L12 Pt₃Sn (Pm-3m), at 7.5 GPa; r2SCAN; D(E) averaged from about 0.2 eV below to about 0.2 eV above EF 0.275 states/eV per atom; Fermi-surface average of vF 3.371 10⁵ m/s; melting temperature 1655 K; vs measured: Pt3Sn (Pm-3m) at ambient pressure: melting point 1365 °C, or 1638 K (incongruent)
rhombohedral Nb₂CSi (R-3m), at 5 GPa; PBE; D(E) averaged from about 0.2 eV below to about 0.2 eV above EF 0.669 states/eV per atom; Fermi-surface average of vF 4.709 10⁵ m/s
cubic Co₂FeSi (Fm-3m); PBE; D(E) averaged from about 0.2 eV below to about 0.2 eV above EF 0.869 states/eV per atom; Fermi-surface average of vF 2.739 10⁵ m/s; spin polarisation near the Fermi level -57.90 %; maximum local spin moment 2.651 μB; vs measured: ordered moment 2.6 μB (L2_1 full Heusler, for Fe, 300 K, XMCD at L2)
CoCuAl2 (P2/m); revPBE; D(E) averaged from about 0.2 eV below to about 0.2 eV above EF 0.554 states/eV per atom; Fermi-surface average of vF 4.213 10⁵ m/s
monoclinic PdNiGe₂ (P2₁/m); LDA; D(E) averaged from about 0.2 eV below to about 0.2 eV above EF 0.315 states/eV per atom
Nb; optB88-vdW; D(E) averaged from about 0.2 eV below to about 0.2 eV above EF 1.551 states/eV per atom; Fermi-surface average of vF 5.495 10⁵ m/s
orthorhombic WTiO₄ (Cmmm), +1% [001] uniaxial strain; LAK; D(E) averaged from about 0.2 eV below to about 0.2 eV above EF 0.603 states/eV per atom
orthorhombic HfCrTiN₃ (Imm2); PBE; D(E) averaged from about 0.2 eV below to about 0.2 eV above EF 0.352 states/eV per atom; spin polarisation near the Fermi level -18.78 %; maximum local spin moment 2.113 μB
hexagonal Ti₃Co₃GeSi₂ (P-62m), at 12 GPa; LDA; D(E) averaged from about 0.2 eV below to about 0.2 eV above EF 0.698 states/eV per atom
orthorhombic GePbCSn (Pmm2); PBE; D(E) averaged from about 0.2 eV below to about 0.2 eV above EF 0.338 states/eV per atom; Fermi-surface average of vF 6.297 10⁵ m/s
rhombohedral Sn₂CGe (R3m), -1.5% (10-10) biaxial strain; PBE; D(E) averaged from about 0.2 eV below to about 0.2 eV above EF 0.183 states/eV per atom; Fermi-surface average of vF 4.230 10⁵ m/s; strain energy 4.136 meV/atom; mean biaxial stress (tension positive) -1.948 GPa
CsBaSb4 (Pm); revPBE+D3(BJ); D(E) averaged from about 0.2 eV below to about 0.2 eV above EF 0.285 states/eV per atom